Computed values

Compound & Symmetry & Case & lab value & Theory & Remark & Result \\
\hline
Ni$_3$CuAl$_3$ & #160 & - & - & PET-OMat-S (machine-learned potential) & - & G$_{VRH}$ 53.54 GPa; VRH-averaged elastic modulus E 141.1 GPa; elastic stiffness constant C$_{11}$ 185.0 GPa; elastic stiffness constant C$_{12}$ 100.4 GPa; elastic stiffness constant C$_{13}$ 83.77 GPa; elastic stiffness constant C$_{33}$ 264.0 GPa \\
WP2 & C2/m & (010) surface, 4.7 Å film & bulk WP2 (Cmc21): band gap = 0 eV (a metal, no gap) & optB88-vdW & - & calculated band gap E$_g$ 0.00 eV \\
rocksaline MgMoN$_2$ & - & W substitutional on Mo, 1/8 substitution & - & DFT-r2SCAN & - & substitutional energy -0.08 eV \\
InGa5P2As4 & Pm & - & - & DFT-HSE06 & doubtful: it includes the strain energy of another functional's geometry & mixing energy relative to In$_3$PAs$_2$ and Ga$_3$PAs$_2$ in the Pm structure 14.32 meV/atom \\